Computed values

Formula, Space group, Case, Method, Remark, Result, experiment
L12 PdCu3, -, -, B3LYP, -, E_f -0.16 eV/atom, -
CuAl2-type dimanganese boride, -, -, PBE0, -, net magnetic moment μ 2.32 μB/atom, -
Ba2YGaTe5, #36, -, PBE0, -, E_f -1.55 eV/atom, -
Co2MnGe, Fm-3m, -, PBE, -, cell parameter a 5.732 angstrom, a = 5.75 Å (L2_1)
YNiC2, #38, -, MS2, -, E_f -0.31 eV/atom, -
trippkeite copper(II) metaarsenite, -, -, r2SCAN, the highest of several in any direction; with HSE06's ε∞, zone-center LO phonon frequency 777 cm⁻¹, -
indium vanadate (InVO4), #63, based on the r2SCAN crystal structure, HSE06 with spin-orbit coupling, -, calculated bandgap 4.71 eV, -
Pb2MnO4, #114, geometry optimized at the r²SCAN+U level, CAM-B3LYP, -, calculated min. direct gap 5.63 eV, -
C15 ScCo2, -, -, PBEsol, -, E_f -0.37 eV/atom, "formation enthalpy -97.5 kJ/mol (give or take 0.022, by direct synthesis calorimetry)"
fluorite-type strontium fluoride, -, -, BEEF-vdW, -, effective isotropic shear modulus μ 29.8 GPa; Young's modulus of a randomly oriented polycrystal 76.2 GPa; Poisson coefficient ν in the isotropic approximation 0.280; stiffness matrix element C11 108 GPa; stiffness matrix element C12 32.4 GPa; stiffness matrix element C13 32.4 GPa, "shear modulus 34.95 GPa (fluorite, 298 K, Hill average of single-crystal constants, ultrasonic pulse), Young's modulus 90 GPa (cubic, 293 K, polycrystal average from single-crystal data), Poisson's ratio 0.287 (300 K, Hill average of single-crystal elastic constants), C11 125 GPa (single crystal, 298 K, adiabatic), C12 45 GPa (cubic, single crystal, 298 K)"
wurtzite gallium nitride, -, -, HSE06+D3, -, E_f -0.66 eV/atom, formation enthalpy -0.67 eV per atom (a quantity whose measured values have been debated)
cobalt(II) fluoride (CoF2), #136, -, r2SCAN+U, in its own antiferromagnetic order, net magnetic moment μ 0.00 μB/atom, -
nickel orthovanadate (Ni3V2O8), #64, -, vdW-DF2, -, effective isotropic shear modulus μ 58.6 GPa; Young's modulus of a randomly oriented polycrystal 151 GPa; Poisson coefficient ν in the isotropic approximation 0.287; stiffness matrix element C11 185 GPa; stiffness matrix element C12 73.4 GPa; stiffness matrix element C13 79.7 GPa, -
RbPb2Br5, I4/mcm, -, revPBE+D3, -, cell parameter a 8.447 angstrom; unit-cell parameter c 14.461 angstrom, "a = 8.445, c = 14.593 Å (tetragonal (NH4)Pb2Br5 type, 300 K, synchrotron X-ray powder diffraction)"
scheelite-type lead molybdate, -, -, vdW-DF2, without LO-TO splitting, ω_max(Γ) 821 cm⁻¹, "highest zone-centre phonon 866 cm⁻¹ (powder, Raman)"
wurtzite indium nitride, #186, -, BLYP, without LO-TO splitting, ω_max(Γ) 518 cm⁻¹, "InN (F-43m): highest zone-centre phonon 457 cm⁻¹ (film, Raman scattering)"